DFT results

Task: estimate the PBEsol result for Zr$_2$TiPt$_4$Si$_4$ [Immm] (ε_[010] = -1.2%, uniaxial).
Answer: theoretical electronic band gap 0.0 eV

Task: estimate the r2SCAN result for V$_6$C$_3$N [R3].
Answer: volume 10 A^3/atom

Measurements on C10H6F2N4 (P-1) find a volume of 10.78 Å³/atom (293 K, diffraction).
Task: estimate the r2SCAN+D3(BJ) result for C$_{10}$H$_6$F$_2$N$_4$ [P-1] (remark: doubtful: the cell isn't fully relaxed).
Answer: volume 10 A^3/atom

Task: estimate the PET-OMat-S (machine-learned potential) result for RuCo$_3$Ge$_3$Si [R3].
Answer: c$_{44}$ 69.71 GPa, isotropic Poisson ratio (VRH) 0.303, longitudinal wave speed c$_L$ in a polycrystal 5.466 km/s, v$_t$ (polycrystal) 2.906 km/s and Debye temperature from elastic constants 414.3 K

Q: What does LDA give for Sr$_2$CoNbO$_6$ [Fm-3m] (remark: doubtful)?
A: The harmonic average of the effective mass of holes over crystal directions is 2.905 m_0.

Task: estimate the HISS+SOC result for AtIBr2 [Cmc21] (remark: doubtful).
Answer: electron band mass 0.48 m_0

Q: What does PBEsol give for Cd2SnS2Te [P-3m1]?
A: The theoretical electronic band gap is 0.0 eV.

Task: estimate the PBEsol result for AgMnSi [P4/nmm].
Answer: frequency of the lowest Γ-point optical mode (negative values denote imaginary frequencies) 79.58 cm⁻¹

Task: estimate the MACE-MPA-0+D3(BJ) (machine-learned potential) result for Cu$_2$Bi$_2$O$_2$SSe [P4mm] (remark: without LO-TO splitting).
Answer: ω$_{max}$(Γ) 416 cm⁻¹

Q: What does r2SCAN give for La4Y4SnGe3S2 [Amm2]?
A: The ΔH$_f$ is -1.1 eV/atom.

Q: What does PBEsol+D3 give for C4H6N4O3Se2 [P-1] (-2.4% biaxial strain in the (100) plane)?
A: The theoretical direct band gap is 3.205 eV.

Q: What does PET-OMat-S (machine-learned potential) give for TiCrP [P-62m] (under biaxial strain of +2.4% in the (0001) plane, other dimensions fixed)?
A: The E$_{strain}$ is 22.54 meV per atom and the half-trace of the in-plane stress tensor (compression negative) is 10.92 GPa.